Calculated properties

| crystal | space group | system | functional | remark | computed band gap [eV] | measured |
|---|---|---|---|---|---|---|
| ordered Ge₀.₂₅Si₀.₇₅O₂ | P4̄ | (001) biaxial strain, ε∥ = +2.4%, ε⊥ = 0 | HSE06@PBE | - | 7.0 | - |
| BaSnN₂C₂S₂Cl₂ | Pm | - | HSE06@PBE | - | 3.4 | - |
| Ti₃Nb₂VN₆ | Amm2 | - | WC | - | 0.0 | - |
| La₂TiMnS₆ | Fm3̄m | - | hybrid DFT (HSE06) | - | 0.0 | - |
| La₄O₃S₃ | P2/m | at a pressure of 6 GPa | DFT (PBEsol) | - | 1.1 | - |
| Bi₂AsSb₃Se₄Te₅ | - | nanosheet | HSE06@PBE | - | 0.9 | - |
| BaPbZr2O6 | P4/mmm | +0.5% biaxial strain in the (001) plane | LAK | - | 3.8 | - |
| hexagonal BN | - | - | vdW-DF-C09 | - | 3.0 | band gap 6.4 eV (hexagonal, approximate) |
| TiWCP | R3m | (101̄0) plane strained biaxially by +3.6% | DFT (PBEsol) | - | 0.0 | - |
| YScIn₄N₆ | Cm | - | DFT (r2SCAN) | - | 1.7 | - |
| TaRuS₄ | P2₁/c | at a pressure of 15 GPa | DFT (PBE) | - | 0.0 | - |
| orthorhombic InS | Pnnm | - | DFT (r2SCAN) | doubtful: the k-points may have missed a band edge, or a crossing of bands | 1.2 | band gap 1.9 eV (orthorhombic) |
| ordered W₀.₅Mo₀.₅O₃ | Imma | (100) plane strained biaxially by +1% | PBE0@PBE | - | 2.4 | - |
| In₃Al₃N₄As₂ | P3m1 | (0001) plane strained biaxially by +1.5% | DFT (r2SCAN) | - | 0.0 | - |
| SrAl₂TiO₆ | R32 | - | DFT (r2SCAN) | - | 2.1 | - |
| ZnCdNb₂O₇ | Imma | - | DFT (PBEsol) | - | 1.7 | - |
| K₄AgAuBi₂ | C2/m | (100) plane strained biaxially by +1% | DFT (PBEsol) | - | 0.9 | - |
| LiC | Immm | +3% uniaxial deformation along [001] | DFT (PBEsol) | - | 3.2 | - |
| CoNiSe₂ | P3̄m1 | (0001) plane strained biaxially by -1% | WC | - | 0.0 | - |
| La₂WO₆ | P2₁2₁2₁ | +2% axial strain along [010] at fixed cross-section | DFT (PBEsol) | - | 3.3 | - |
| ordered Ge₀.₁₈₇₅Si₀.₈₁₂₅ | Pm | - | r²SCAN+rVV10 | - | 0.7 | - |
| K2AgSbBr6 | Fm-3m | at 3 GPa | HSE06@PBE | - | 1.3 | - |
| InSe | R3m | - | PBE+D3 | - | 0.2 | band gap 1.26 eV (300 K, Photoluminescence) |
| monoclinic NiP₂ | - | (100) biaxial strain, ε∥ = +1.6%, ε⊥ = 0 | DFT (LDA) | doubtful: the k-points may have missed a band edge, or a crossing of bands | 0.4 | unstrained NiP2 (C2/c): optical gap 0.73 eV (298 K) |